* B3P2As (I-4m2, #119): DFT (r2SCAN) cell length a 3.263 angstrom, unit-cell edge length c 13.86 angstrom
* In4SnPb3 (I-42m, #121): optB88-vdW density of states within about 0.4 eV of the Fermi energy 0.553 states/eV per atom
* CsCl-type MgRh (Pm-3m), (110) surface, 4.4 Å film: DFT (PBE) density of states within about 0.2 eV of the Fermi energy 1.595 states/eV per atom
* ordered Zr0.75Ti0.25O2 (Fmm2, #42), F-for-O substitution (3-fold site), 1 in 16: DFT (r2SCAN) substitutional energy 0.33 eV
* Ca2PtZn (Amm2, #38): BLYP computed electronic band gap 0.00 eV
* ordered Ga0.5Al0.5 (Pm, #6), neutral vacant Ga site (next to 9 Al and 3 Ga), 32-atom cell, Ga-rich: PET-OMat-S (machine-learned potential) ΔEf 0.43 eV
* Ge3N4 (I-43d, #220), Ga-for-Ge substitution, 1 in 12: DFT (PBEsol) net μ_spin per cell 0.999 μ_B, maximum local spin moment 0.066 μ_B
* In2GaAs3 (I-4m2), neutral In vacancy, 30-atom cell, from the pure elements: MACE-MPA-0+D3(BJ) (machine-learned potential) ΔEf 1.94 eV
* Pb3SnGe2P6 (P31m): DFT (LDA) electron effective mass 0.30 mₑ
* AgCu2Al3 (P2/m): DFT (LDA) density of states within about 0.2 eV of the Fermi energy 0.317 states/eV per atom
* TaNbCN (P-6, #174), P-for-C substitution, 16.7% P: DFT (r2SCAN) cell length a 5.343 angstrom, unit-cell edge length c 5.933 angstrom, doped-site bond distance d_avg, averaged over the 5 nearest neighbours 2.374 angstrom, ΔV_atom/V_atom 3.584 %
* Sr2PbSn3O6, 2D sheet: DFT (r2SCAN) (remark: doubtful) ionisation energy 1.99 eV
* Mg3ZnO4 (Pm-3m): DFT (r2SCAN) computed electronic band gap 3.02 eV
* GaAl3B2N6 (Cm), Zn substituting for Al (site 3 of 3), 1 in 9: DFT (PBEsol) substitutional energy 4.23 eV
* ScZnInO4 (R3m, #160), Pb-for-Sc substitution, 1 in 4: DFT (PBE) (remark: doubtful) net μ_spin per cell 0.122 μ_B, maximum local spin moment 0.029 μ_B
* orthorhombic GeSe, 2D sheet, 2 layers: rev-vdW-DF2 avg. NN distance rNN 2.552 angstrom, vertical height h between the lowest and highest atoms 8.120 angstrom, mean layer spacing 5.543 angstrom
* TaB (001) (Fm-3m, #225), 18.4 Å film: DFT (PBEsol) density of states within about 0.2 eV of the Fermi energy 0.190 states/eV per atom
* Mo3WS4Se4 (R3m, #160), 2D sheet, 1 layer: hybrid DFT (HSE06) computed Eg^dir 2.033 eV
* InCr3O4Cl4 (Fmm2, #42): PBE+U direction-averaged hole mass mh (harmonic mean) 1.193 mₑ, maximum local spin moment 2.958 μ_B
* cuprite (Cu2O), (111)-oriented surface, 5.0 Å film: PBEsol+D3 computed electronic band gap 0.79 eV [measured: bulk Cu2O (cuprite, Pn-3m): band gap = 2.2 eV]
* ordered ZnSe0.5Te0.5 (R3m, #160), neutral vacant Te site, 28-atom cell, from the pure elements: DFT (PBEsol) ΔEf 2.56 eV
* alpha-ZrSi (001) (Pnma, #62), 7.9 Å film: r²SCAN+rVV10 workfunction 4.00 eV
* ordered Al0.75Ga0.25P (P-43m, #215), Ge-for-Ga substitution, 1 in 4: DFT (PBE) (remark: doubtful: the moment doesn't fit the electron count, so bands are partly filled on this k-mesh) net μ_spin per cell 0.672 μ_B, maximum local spin moment 0.076 μ_B
* YNbO4 (001) (P2/c, #13), 7.9 Å film: DFT (PBEsol) computed electronic band gap 3.56 eV [measured: bulk YNbO4 (monoclinic fergusonite, C2/c): band gap = 4.55 eV (powder, UV-vis diffuse reflectance)]
* Bi3Sb3SeTe8 (P1, #1), neutral Se on the Te site (site 1 of 8), 30-atom cell, from the pure elements: PBE+D3 (remark: doubtful: it includes the strain energy of another functional's geometry) ΔEf -0.23 eV
* Fe2PtNi (110) (Pmmm, #47), 4.2 Å film: PET-OMat-S (machine-learned potential) specific surface energy 1.85 J m⁻²
* bismuthinite (Bi2S3) (Pnma), sheet, 2 layers: DFT (LDA) ionisation energy 5.91 eV
* MnFe3F8 (Cmmm, #65), neutral Mn on the Fe site (site 1 of 2), 24-atom cell: DFT (PBEsol) (remark: not the ground state) avg. 1NN radial relaxation around the defect (+ outward, − inward) 0.038 angstrom, largest atomic shift in the host crystal 0.053 angstrom
* rocksalt AgCl (001) (Fm-3m, #225), 10.9 Å film: DFT (PBEsol) electron affinity χ 4.50 eV [measured: AgCl (Fm-3m): electron affinity = 3 eV]
* Bi2Sb2SeTe5 (Cm, #8): HSE06@PBE computed electronic band gap 0.33 eV
* FeS (P4/nmm, #129): PBE+D3(BJ) cell length a 3.566 angstrom, unit-cell edge length c 4.863 angstrom [measured: a = 3.674, c = 5.033 Å (tetragonal mackinawite, powder)]
* CdHg5Te6 (P1, #1), Bi-for-Te substitution (site 6 of 6), 8.33% Bi: DFT (r2SCAN) computed widest gap in the density of states around EF 0.559 eV, computed E_gap (HOMO-LUMO) 0.000 eV